Crystal	Space group	System	Functional	Result	experiment
rhombohedral La2GaAlO6	R-3, no. 148	(11-20) face, against: InP	HSE06, with the vacuum from r2SCAN	ionisation energy by HSE06 7.46 eV; electron affinity by HSE06 1.71 eV	-
PdAgSn2	P-3m1	-	r2SCAN	volume 21.6 Å³/atom	-
BaLaAu	P63/mmc	(10-12) surface	r2SCAN+rVV10	surface energy 0.32 J/m2	-
C in Al36Ga12N48 at −2% strain	-	-	our DFT code (r2SCAN, Freysoldt)	(+/−) depth 0.952 eV; correlation energy U -0.298 eV	-
trigonal Bi2Hg5Si4F36	P-3m1, no. 164	-	HSE06+D3	volume 14.1 Å³/atom	-
trigonal Am2O2(CN2)	P-3m1, no. 164	-	r2SCAN	elongation of the equilibrium shape 1.45; flatness of the equilibrium shape 1; mean surface energy of the equilibrium shape 0.66 J/m²; formation energy of a 5 nm particle -1.851 eV per atom	-
Li3BN2	P21/c	-	r2SCAN	volume 9.3 Å³/atom	Li3BN2 (P42/mnm): volume = 9.45 Å³/atom (diffraction)
triclinic NaBaScGe2O7	P-1, no. 2	-	PBEsol	density 4.52 g/cm³	-
NaGe2N3	Cmc21	start: r²SCAN	G0W0@r2SCAN	least direct gap by G0W0 from r2SCAN 4.57 eV; excess of the least direct gap over the band gap by G0W0 from r2SCAN 0.16 eV	-
trigonal CuSb2Se4	P3m1, no. 156	-	PBE	net magnetic moment 0.00 μB/atom	-
ClV⁺ in 3C-SiC with back Sn at (−2, −2, −2)% strain	-	-	PBE spin-spin tensor	zero-field splitting D 1606 MHz; rhombic splitting E 68.3 MHz	-
orthorhombic NpBi2	Cmce, no. 64	-	r2SCAN	volume 31.6 Å³/atom	-
monoclinic Cu2MgGeO4	C2/c, no. 15	-	r2SCAN	formation energy -1.65 eV/atom	-
Y2ThCu4	Immm	-	r2SCAN	volume 20.7 Å³/atom	-
H3CO–Si–Si(NH)–H dimers at +1.5% strain	-	-	Quantum ESPRESSO (PBE, equivalent core)	N 1s shift -1.23 eV; Si 2p shift of the right atom 0.36 eV	-
orthorhombic Ba2AgAu	Amm2, no. 38	-	r2SCAN	volume 34.9 Å³/atom	-